* Ba3Bi2Se6 (C2/m): r²SCAN+rVV10 energy of formation -1.48 eV per atom
* Mg4Rh7Sb6 (Im-3m): r²SCAN+rVV10 bulk modulus 135 GPa
* PtGeTe (P213): r²SCAN+rVV10 bulk modulus 127 GPa
* Ca7Si2As2 (Fd-3m): r²SCAN+rVV10 computed band gap 0.75 eV
* spinel CoCr2O4: r2SCAN bulk modulus 201 GPa [experimental value: bulk modulus = 209 GPa (powder, synchrotron XRD in diamond anvil cell)]
* Zn5Sn4Ta2O18 (R-3): r²SCANh energy of formation -2.00 eV per atom
* BiCuTe (P3m1): r²SCAN+D4 net moment 0.00 μB per atom
* Zr2CdN (P6_3/mmc): PBEsol density 7.51 g/cm³, energy above competing phases -4 meV/atom, states at Fermi level 0.41 per eV per atom